DFT results

compound  symmetry  case  theory  remark  theoretical band-gap energy [eV]  measured
Ti2SiGe3  C2221  -  GGA-PBEsol  -  0.00  -
cubic perovskite BTO  -  -  PBE0  -  3.89  band gap 3.41 eV (thermal gap from high-temperature equilibrium conductivity (above 600 C), conductivity minimum vs PO2)
YInN2  R-3m  -  GW (G₀W₀@PBE)  -  2.33  -
cubic perovskite lead metastannate  -  -  HSE  -  3.09  PbSnO3 (Fd-3m): band gap 2.8 eV (powder, UV-vis diffuse reflectance)
GaB5As6  Pmm2  uniaxial strain ∥ [001]: -3%  GGA-PBEsol  -  0.00  -
layered hexagonal aluminum nitride  -  uniaxial strain ∥ [0001]: +1.2%  GGA-PBEsol  -  3.11  unstrained AlN (phase not stated): band gap 6.2 eV (298 K, second group's measurement, ±0.1 eV, optical absorption)
InGaP2  P-4m2  cell parameters taken from InGaAs2  B3LYP  -  1.00  unstrained InGaP2 (alloy, F-43m): band gap 1.9 eV (295 K)
niobium mononitride (NbN)  P-62m  -  DFT-LDA  -  0.00  NbN (Fm-3m): band gap 0 eV (a metal, no gap)
Zr5SSe9  P3m1  -  HSE  -  0.68  -
GaAl2BP4  Cm  -  HSE06@PBE  -  1.44  -
CdZn3O4  Cm  biaxial ε∥ = +1%, (100) plane  PBE+D3  -  0.37  CdZn3O4 (alloy, P63mc): band gap 2.46 eV (film, near-band-edge luminescence)
InGaS2  P-6m2  -  PBEsol+D3  -  1.03  -
β-silicon nitride  P6_3/m  at a pressure of 10 GPa  GGA-PBEsol  -  4.29  Si3N4 (amorphous) at ambient pressure: band gap 5.0 eV (stoichiometric)
SiGe  Pmma  uniaxial strain ∥ [001]: -0.8%  GW (G₀W₀@PBE)  -  0.89  Si0.5Ge0.5 (alloy, amorphous): optical gap 1.43 eV (film, hydrogenated a-Si,Ge:H, about 50 at.% Ge, magnetron sputtered, Tauc plot)
lanthanum tantalate (LaTaO4)  P-4m2  -  GGA-PBEsol  -  2.00  -
Pb8SSe3Te4  C2/m  -  HSE06@PBE  -  0.74  -
SnGeSeTe  -  sheet, +0.8% uniaxial strain in its plane, at right angles to a shortest lattice vector  GGA-PBEsol  -  0.62  -
RbScO2  P6_3/mmc  biaxial ε∥ = -4.5%, (0001) plane  HSEsol  -  4.88  -
cubic Mn3Ga  Fm-3m  -1% biaxial strain in the (001) plane  GGA-PBE  not the ground state  0.00  unstrained Mn3Ga (tetragonal DO22, I4/mmm): band gap 0 eV (a metal, no gap)
AlTaO4  P2/c  -  r²SCAN  -  4.23  -
cubic gallium antimonide  -  -2.4% uniaxial deformation along [001], cell otherwise fixed  GW (G₀W₀@PBE)  doubtful: the step to a band edge, which was taken from another method's bands, may not hold here  0.94  unstrained GaSb (cubic, F-43m): band gap 0.72 eV (300 K)
LuGaO3  P6_3cm  -  r²SCAN  -  3.35  -
HfWN  Cm  -  RPBE  -  0.00  -
Ba2ZrTiS6  P-3m1  (11-20) in-plane biaxial strain of -3.6%, no out-of-plane cell relaxation  rev-vdW-DF2  -  0.00  -
SrCaZr2O6  P4/mmm  -  DFT-LDA  -  3.11  -
L12 Pd3Au  -  -  PBEsol+SOC  -  0.00  -
B1 aluminum arsenide  -  -  optB88-vdW  -  0.00  AlAs (F-43m): band gap 2.13 eV (indirect)
rutile HfO2  P42/mnm  -  HSE06@PBE  -  5.74  HfO2 (phase not stated): band gap 5.9 eV
AlInGa4P4As2  Cm  +2% biaxial strain in the (100) plane, other dimensions held  PBE+D4  -  0.87  -
YAl2Si2  P-3m1  at a pressure of 6 GPa  GGA-PBEsol  -  0.00  YAl2Si2 (CaAl2Si2 type, P-3m1) at ambient pressure: band gap 0 eV (a metal, no gap)
HfZr2Ti3N6  Cm  biaxial ε∥ = -3%, (001) plane  GGA-PBEsol  -  0.00  -
RhNbO4  I4_1md  -  HSE06@PBE  -  2.57  -